With rigid-ion Morse (force field), we obtain for MgZn$_5$O$_6$ (Cm) (biaxially strained by -1.5% in the (001) plane) a volume of 11.5 Å³ per atom.
Calculations on In$_2$S (Pn$\bar{3}$m) with MACE-MPA-0 (machine-learned potential) yield a volume of 41.7 Å³ per atom.
Calculations on CoPt$_2$Ni (Pmmm) with MACE-MPA-0 (machine-learned potential) yield a volume of 13.5 Å³ per atom.
With PBEsol, we obtain for Au2GeS3 (Cc) a volume of 21.6 Å³ per atom.
Measurements on FeSe2 (Pnnm) find a volume of 16.58 Å³/atom (diffraction). Calculations on FeSe$_2$ (P6$_3$/mmc) with LDA yield a volume of 17.9 Å³ per atom.
With rev-vdW-DF2, we obtain for MoSn$_2$S$_6$ (C2/m) a volume of 21.4 Å³ per atom.
Calculations on ZrTa$_4$C$_5$ (C2/m) with PET-MAD-S 1.6 (machine-learned potential) yield a volume of 11.5 Å³ per atom.
With GFN1-xTB (tight binding), we obtain for In2Ga2AlAs5 (Cm) (+0.5% uniaxial strain along [001]) a volume of 24.1 Å³ per atom.
With GFN1-xTB (tight binding), we obtain for Sn2Si6CGe7 (P3m1) a volume of 22.5 Å³ per atom.
With PBE, we obtain for ordered Hf$_{0.5}$Zr$_{0.5}$ (P$\bar{6}$m2) (pressurized to 3 GPa) a volume of 22.3 Å³ per atom.
With PBEsol, we obtain for Ga2NP (Cm) a volume of 15.4 Å³ per atom.
With BLYP, we obtain for NaSbTe$_2$ (R$\bar{3}$m) a volume of 34.7 Å³ per atom.
Calculations on K$_2$PdO$_2$ (Immm) with PBE yield a volume of 17.9 Å³ per atom.
With PET-OMAD-S (machine-learned potential), we obtain for ZrVC2 (P4/mmm) a volume of 10.8 Å³ per atom.
Calculations on Ga7As6Sb (R3m) with PBEsol yield a volume of 23.5 Å³ per atom.
Calculations on LaRhGe$_3$ (I4mm) (biaxially strained by +1.5% in the (110) plane) with MACE-MPA-0 (machine-learned potential) yield a volume of 20.6 Å³ per atom.
Calculations on NiCu (Pmmn) (biaxially strained by +0.75% in the (001) plane) with PBEsol yield a volume of 11.0 Å³ per atom.
As measured, PbTiO3 (P4mm) has a volume of 12.67 Å³/atom (158 K, diffraction). With rev-vdW-DF2, we obtain for tetragonal PbTiO$_3$ (P4mm) a volume of 12.8 Å³ per atom.
Calculations on ordered Ta$_{0.5}$Nb$_{0.5}$N (Pmm2) with PET-OMat-S (machine-learned potential) yield a volume of 11.0 Å³ per atom.
Calculations on Ta$_2$Nb$_2$VN$_5$ (C2/m) (pressurized to 3 GPa) with PBEsol yield a volume of 10.1 Å³ per atom.
With PET-OMat-S (machine-learned potential), we obtain for CsAuO$_2$ (Cmcm) a volume of 25.8 Å³ per atom.
In experiments on unstrained Te (P3121), the volume is 33.99 Å³/atom (diffraction). Calculations on Te (Pm-3m) (+0.75% biaxial strain in the (110) plane) with MACE-MPA-0 (machine-learned potential) yield a volume of 32.8 Å³ per atom.
With GFN1-xTB (tight binding), we obtain for TaW$_2$MoS$_8$ (Pmm2) a volume of 17.0 Å³ per atom.
Calculations on CoPtNi2Si4 (Pm) (+1% biaxial strain in the (010) plane) with PBE yield a volume of 13.0 Å³ per atom.